DFT results

Formula	Symmetry	System	Functional	Result	measured
ZrTi7Au2Ag2	#107	+2.25% biaxial strain in the (001) plane	PBEsol	cell volume per atom 17.3 Å3/atom	-
Nb3Au2	I4/mmm	+1.5% uniaxial strain along [001]	r²SCAN	mean lateral strain ε_lat -0.493 %	-
HfSi	#225	-	MACE-MPA-0 (machine-learned potential)	cell volume per atom 19.0 Å3/atom	HfSi (Pnma): volume = 16.97 Å³/atom (diffraction)
Mn3Ga	#221	-	LDA	cell volume per atom 11.1 Å3/atom	-